{"formula": "Sc₂Se₃", "sg": "R-3c, no. 167", "expt.": "Sc2Se3 (Fddd): band gap = 2.13 eV", "xc": "B1WC", "calculated VBM–CBM gap [eV]": 2.03}
{"formula": "BaLa3", "sg": "R-3m", "case": "(11-20) surface, 11.2 Å film", "xc": "HISS+SOC", "calculated VBM–CBM gap [eV]": 0.00}
{"formula": "Sc₅MgN₆(010) surface", "sg": "C2/m, no. 12", "case": "d_slab = 14.2 Å", "xc": "HISS", "calculated VBM–CBM gap [eV]": 0.00}
{"formula": "AlAu₂Pd₂(101) surface", "sg": "I4/mmm, no. 139", "case": "d_slab = 8.6 Å", "xc": "HISS", "calculated VBM–CBM gap [eV]": 0.00}
{"formula": "ordered GaP₀.₄Sb₀.₆(100) surface", "sg": "Imm2, no. 44", "case": "d_slab = 8.3 Å", "expt.": "GaP0.4Sb0.6 (alloy, zinc blende, F-43m): band gap = 1.04 eV (film, 300 K, spectroscopic ellipsometry)", "xc": "HSE06", "calculated VBM–CBM gap [eV]": 1.46}
{"formula": "SnAg₄Se₅(001) surface", "sg": "I4/m, no. 87", "case": "d_slab = 10.9 Å", "xc": "HISS", "calculated VBM–CBM gap [eV]": 0.00}
{"formula": "In₂Cd₂AgNaS₆", "sg": "Pm, no. 6", "xc": "r²SCAN", "calculated VBM–CBM gap [eV]": 0.76}
{"formula": "TaZrHfS₆", "sg": "P312, no. 149", "xc": "HSE06+D3(BJ)", "calculated VBM–CBM gap [eV]": 0.00}
{"formula": "TlCs₂H₃F₆", "sg": "C2/m, no. 12", "xc": "r²SCAN", "calculated VBM–CBM gap [eV]": 5.56}
{"formula": "3R-NbSe₂", "sg": "R3m, no. 160", "expt.": "NbSe2 (2H, P63/mmc): band gap = 0 eV (a metal, no gap)", "xc": "r2SCAN+D3(BJ)", "calculated VBM–CBM gap [eV]": 0.00}
{"formula": "In₂BiSbTe₆", "sg": "Pm, no. 6", "case": "free-standing 2D crystal, 1 monolayer", "xc": "EV93", "calculated VBM–CBM gap [eV]": 0.50}
{"formula": "Ag₃Au₄Pd(100) surface", "sg": "I4/mmm, no. 139", "case": "d_slab = 10.1 Å", "xc": "r2SCAN+SOC", "calculated VBM–CBM gap [eV]": 0.00}
{"formula": "NiY₆Br₁₀(010) surface", "sg": "P-1, no. 2", "case": "d_slab = 8.1 Å", "xc": "r²SCAN", "calculated VBM–CBM gap [eV]": 0.81}
{"formula": "ZnNi₂Sc₂", "sg": "Immm, no. 71", "xc": "PBEsol", "calculated VBM–CBM gap [eV]": 0.00}
{"formula": "Hf2Ti4In2C", "sg": "I4/mmm", "case": "(101) surface, 9.8 Å film", "xc": "HSE06", "calculated VBM–CBM gap [eV]": 0.00}
{"formula": "Rh₂CoSe₂S₂", "sg": "Imma, no. 74", "xc": "HSE06", "calculated VBM–CBM gap [eV]": 0.00}
{"formula": "AlCuSeTe", "sg": "Cc, no. 9", "xc": "HISS", "calculated VBM–CBM gap [eV]": 2.68}
{"formula": "CuPdMg₃(100) surface", "sg": "Cmcm, no. 63", "case": "d_slab = 8.9 Å", "xc": "HSE06", "calculated VBM–CBM gap [eV]": 0.00}
{"formula": "Ni₅Mn(100) surface", "sg": "Cmmm, no. 65", "case": "d_slab = 7.0 Å", "xc": "HSE06", "calculated VBM–CBM gap [eV]": 0.00}
{"formula": "GaNiPdMn", "sg": "I-4m2, no. 119", "xc": "r2SCAN+SOC", "calculated VBM–CBM gap [eV]": 0.00}
{"formula": "Ga₆YCa₂", "sg": "P6/mmm, no. 191", "xc": "HSE06", "calculated VBM–CBM gap [eV]": 0.00}
{"formula": "Cu₂NiCo₂(110) surface", "sg": "I4mm, no. 107", "case": "d_slab = 6.9 Å", "xc": "PBEsol", "calculated VBM–CBM gap [eV]": 0.00}
{"formula": "NbYSi(100) surface", "sg": "P4/nmm, no. 129", "case": "d_slab = 11.9 Å", "xc": "SOGGA", "calculated VBM–CBM gap [eV]": 0.00}
{"formula": "CrB-type YSi(001) surface", "case": "d_slab = 22.8 Å", "expt.": "bulk YSi (Cmcm): band gap = 0 eV (metallic, no gap)", "xc": "HSE06", "calculated VBM–CBM gap [eV]": 0.00}